First-principles data

| Compound | Space group | System | Functional | Volume [Å³ per atom] | experimental value |
|---|---|---|---|---|---|
| CuTmGe | No. 186 | - | SevenNet-0 (machine-learned potential) | 18.3 | - |
| AuPdSc2 | No. 123 | - | PET-OMat-S (machine-learned potential) | 19.0 | - |
| Mo3W2Nb3 | No. 71 | - | r2SCAN meta-GGA | 16.5 | - |
| bilayer strontium ruthenate | No. 139 | -2% isotropic strain within the (110) plane | DFT (PBEsol) | 12.6 | unstrained Sr3Ru2O7 (I4/mmm): volume 12.96 Å³/atom (diffraction) |